GGA-PBEsol run on Hf2ZrTiO8 in Pm finished: atomic volume = 11.1 A^3/atom
GGA-PBEsol run on moissanite-6H (silicon carbide), started as P63mc (form 2) finished: ΔE_f = -0.27 eV/atom; vs lab value: formation enthalpy -63.5 kJ/mol (6H)
GGA-PBEsol run on ordered SrHf0.5Ti0.5O3 in P4/mmm, +1.5% biaxial strain in the (110) plane finished: lattice parameter along the a axis = 5.662 angstrom, unit cell dimension c = 4.079 angstrom, calculated density = 6.319 g cm⁻³, average nearest-neighbour interatomic distance = 2.150 angstrom, shortest Sr–X distance (X in the first shell) = 2.831 angstrom, maximum first-shell bond length around strontium = 2.874 angstrom
GGA-PBEsol run on ordered Ta0.2Nb0.8C in Amm2, on the lattice of TaNb4N5 finished: N(E) within ~0.2 eV of E_F = 0.723 states/eV per atom
WC run on BiSbS3, sheet finished: electron affinity χ = 5.29 eV
MACE-MPA-0 (machine-learned potential) run on LaY in P-6m2 finished: elastic constant C44 = 14.14 GPa, Poisson's ratio (Voigt–Reuss–Hill average) = 0.303, speed of sound (longitudinal, polycrystalline) = 3.219 km s⁻¹, transverse wave speed c_T in a polycrystalline solid = 1.712 km s⁻¹, Debye characteristic temperature from elastic data = 173.9 K
r2SCAN meta-GGA run on H4MnO2Br2 in C2/m, +2% uniaxial strain along [010] (remark: not the ground state) finished: maximum first-shell bond length around oxygen = 0.976 angstrom, average Poisson strain = -0.546 %
MACE-MPA-0 (machine-learned potential) run on ScGaAl2P4 in P4/mmm, +1% biaxial strain in the (001) plane finished: atomic volume = 17.4 A^3/atom
PBE+D3(BJ) run on SnSSe, sheet, +2.4% biaxial strain in its plane (remark: doubtful) finished: ionisation energy = 6.23 eV
GGA-PBEsol run on manganese bismuth (MnBi) in Cmcm finished: magnetic moment = 1.69 μ_B/atom; vs lab value: MnBi (P63/mmc): net moment 2.05 μB/atom (at 5 K, by magnetometry, on a single crystal)
GGA-PBE run on BaSrRuTiO6 in I-4m2 finished: atomic volume = 12.7 A^3/atom
GGA-PBEsol run on ordered Mg2Ge0.5Si0.5O4 in P3m1 finished: elastic constant C13 = 64.18 GPa, elastic constant C33 = 333.0 GPa, elastic constant C44 = 70.69 GPa, Poisson's ratio (Voigt–Reuss–Hill average) = 0.265, speed of sound (longitudinal, polycrystalline) = 7.550 km s⁻¹, transverse wave speed c_T in a polycrystalline solid = 4.271 km s⁻¹
PBE+D3 run on δ′-LiAl3 in Pm-3m, +1.5% uniaxial strain along [111] (remark: without LO-TO splitting) finished: highest optical phonon frequency at Γ = 370 cm-1
DFT-LDA run on ScInGaN3 in C2/m finished: electron band mass = 0.21 m0
r2SCAN meta-GGA run on Si3Ge2Sn in P3m1, -0.5% biaxial strain in the (0001) plane finished: lattice parameter along the a axis = 4.012 angstrom, unit cell dimension c = 9.909 angstrom, calculated density = 4.187 g cm⁻³, average nearest-neighbour interatomic distance = 2.407 angstrom, shortest Si–X distance (X in the first shell) = 2.337 angstrom, maximum first-shell bond length around silicon = 2.517 angstrom
vdW-DF2 run on ordered Rb0.5K0.5CdF3 in Fm-3m (remark: doubtful) finished: harmonic average of the effective mass of holes over crystal directions = 1.044 m0
WC+SOC run on copper (Cu) finished: N(E) within ~0.4 eV of E_F = 0.307 states/eV per atom
DFT-LDA run on Bi2Mn2O3Se2 in I4/mmm, +3% uniaxial strain along [100], other dimensions held (remark: not the ground state) finished: N(E) within ~0.2 eV of E_F = 0.402 states/eV per atom, spin polarisation of the electronic states near the Fermi level = -4.04 %, maximum local spin moment = 3.794 μ_B
r2SCAN meta-GGA run on CdZnS2 in P3m1, P3m1 order with 12% unlike pairs finished: atomic volume = 22.4 A^3/atom
DFT-LDA run on simple hexagonal tin finished: N(E) within ~0.4 eV of E_F = 0.490 states/eV per atom
GGA-PBE run on BaSrHf2O6 in Fm-3m finished: electron band mass = 0.47 m0
rev-vdW-DF2 run on W3MoS8 in Imm2 finished: harmonic average of the effective mass of holes over crystal directions = 0.657 m0
DFT-LDA run on α-potassium bifluoride, +1.5% uniaxial strain along [110] finished: E_strain = 0.555 meV per atom, σ_uniaxial (tensile > 0) = 0.941 GPa
RPBE run on MgCdS2 in R3m, -2% biaxial strain in the (0001) plane finished: harmonic average of the effective mass of holes over crystal directions = 0.511 m0, E_strain = 6.019 meV per atom, average in-plane stress (σ_xx + σ_yy)/2 (tensile > 0) = -1.942 GPa
DFT-LDA run on SnSi3Ge4 in P3m1, +3% shear strain between [0001] and [1-100] finished: calculated band gap = 0.00 eV
GGA-PBEsol run on KScZr2O6 in Amm2 finished: atomic volume = 14.0 A^3/atom
r2SCAN meta-GGA run on ZrGeSi2O8 in P2/m, +2% biaxial strain in the (100) plane finished: harmonic average of the effective mass of holes over crystal directions = 1.762 m0
GGA-PBEsol run on ordered Cd0.25Hg0.25Zn0.5S in Cm finished: transverse wave speed c_T in a polycrystalline solid = 2.074 km s⁻¹, Debye characteristic temperature from elastic data = 247.4 K
HSE06 hybrid DFT run on TiGeO4 in Cmmm, on the lattice of SnGeO4 finished: calculated band gap = 2.39 eV
r2SCAN meta-GGA run on Li6CSe in P-6m2 (remark: doubtful) finished: atomic volume = 13.1 A^3/atom
Stillinger-Weber (force field) run on ordered ZnS0.75Te0.25 in Cm, -1% biaxial strain in the (001) plane finished: atomic volume = 22.0 A^3/atom
optB88-vdW run on Sn3C2Ge in P63mc, -2.25% biaxial strain in the (0001) plane finished: calculated band gap = 0.00 eV